DFT results

Within HSE06, MgHN in Ama2 is found to have a cell volume per atom of 10 Å³/atom. Experiment gives MgHN (P6/m) a volume of 11.87 Å³/atom (300 K, diffraction).